First-principles data

When Au<sub>3</sub>Cu<sub>5</sub> (Cmmm) (at 6 gigapascals) is calculated with BEEF-vdW, the volume is 14.1 Å³ per atom.

We ran PET-OMat-S (machine-learned potential) on NbIrCuAl (F-43m) and found that its volume is 14.9 Å³ per atom.

We ran r²SCAN on ZrTi<sub>2</sub>O<sub>6</sub> (Cm) (at 5 gigapascals) and found that its volume is 11.3 Å³ per atom.

When SnWMoS<sub>6</sub> (Cm) is calculated with rVV10, the volume is 20.5 Å³ per atom.

We ran r²SCAN on ZrNbGe<sub>2</sub>Sb<sub>2</sub> (P4mm) (-2% isotropic strain within the (001) plane) and found that its volume is 19.6 Å³ per atom.

We ran rigid-ion Morse (force field) on ordered Sn<sub>0.75</sub>Ge<sub>0.25</sub>O<sub>2</sub> (P-4m2) (-1% isotropic strain within the (110) plane) and found that its volume is 12.4 Å³ per atom.

When cubic KZnF<sub>3</sub> is calculated with r²SCAN, the volume is 13.3 Å³ per atom. In experiments on it, the volume is 13.29 Å³/atom (diffraction).

When Ti3Mg2 (R-3m) (-1.6% biaxial strain in the (0001) plane) is calculated with EAM (force field), the volume is 19.0 Å³ per atom.

When LiAg<sub>2</sub>Ga<sub>3</sub>O<sub>6</sub> (C2/m) is calculated with r2SCAN+D4, the volume is 11.5 Å³ per atom.

When Au<sub>3</sub>VSe<sub>4</sub> (P-43m) (+0.75% isotropic strain within the (110) plane) is calculated with r²SCAN, the volume is 27.4 Å³ per atom.

When Ta<sub>2</sub>Nb<sub>2</sub>CN (P3m1) (+2% isotropic strain within the (0001) plane) is calculated with HSE, the volume is 13.9 Å³ per atom.

When LiLa2NbO6 (P21/c) (-1% biaxial strain in the (001) plane) is calculated with r²SCAN, the volume is 12.8 Å³ per atom.

When AuLiCuPSe<sub>4</sub> (I-4) (+1% [001] uniaxial strain) is calculated with r2SCAN+SOC, the volume is 22.2 Å³ per atom.

When Ga<sub>3</sub>AlN<sub>3</sub>As (P3m1) is calculated with HISS+SOC, the volume is 13.3 Å³ per atom.

We ran r²SCAN on MgAgScTe3 (Cm) and found that its volume is 34.0 Å³ per atom.

When Ta<sub>2</sub>GaGe (R3m) is calculated with r²SCAN, the volume is 16.8 Å³ per atom.